According to PET-OMAD-S (machine-learned potential), rhombohedral LuInSe2 (R3m, #160) has an elastic tensor component C44 of 22.66 GPa, a Poisson's ratio (Hill) of 0.279, a longitudinal acoustic velocity (polycrystalline average) of 3.081 km/s, a S-wave velocity of the polycrystalline material of 1.705 km/s and an elastic Debye temperature θD of 190.6 K.
At the WC level, ZnCN2 (R-3m) shows a cell volume per atom of 10.4 A^3/atom. As measured, ZnCN2 (I-42d) has a volume of 13.16 Å³/atom (293 K, diffraction).
At the HSE06 hybrid DFT level, Cd3SSe2 (P3m1) (remark: doubtful: it includes the strain energy of another functional's geometry) shows a ΔEf of -0.74 eV atom⁻¹.
According to BLYP, CaRhCoP2 (I-4m2) (+0.75% biaxial strain in the (100) plane) has a DOS within ~0.2 eV of EF of 0.632 states/eV per atom, a spin polarization ratio near the Fermi energy of 15.34 % and a maximum site-projected spin moment of 0.459 μ_B.
At the HSE06 hybrid DFT level, orthorhombic Pd5Bi (Cmme, #67) (+0.75% uniaxial strain parallel to [100]) shows a cell volume per atom of 16.3 A^3/atom.
According to DFT (PBEsol), hexagonal Mg3Y3RhCuZn (P-62m, #189) has a cell volume per atom of 20.9 A^3/atom.
At the AM05 level, tetragonal HfZr2Ag (P4/mmm, #123) ((110)-plane biaxial strain: +2%) shows a DOS within ~0.2 eV of EF of 0.850 states/eV per atom and a mean carrier speed at the Fermi energy of 2.605 10⁵ m/s.
At the PBEsol+D3 level, CdN6 (P21/c) shows a calculated direct band gap of 2.930 eV.